Simulation summary

* InSb-IV (Cmcm): r²SCAN+rVV10 shear modulus 21 GPa, Young's modulus 55 GPa [experiment: InSb (F-43m): shear modulus 22.1 GPa (isotropic average of measured elastic constants); InSb (zincblende, F-43m): Young's modulus 61.9 GPa (isotropic polycrystal average)]
* Hf3Mo2N3 (I4/mmm): DFT (r2SCAN) energy of formation -1.48 eV per atom
* cubic calcium copper oxide (CaCu3O4) (Pm-3n): DFT (r2SCAN) calculated least direct gap 0.58 eV
* orthorhombic YNi2 intermetallic (Cmcm), (0 1 1)-oriented surface, non-spin-polarized: DFT (r2SCAN) surface energy 1.40 J/m²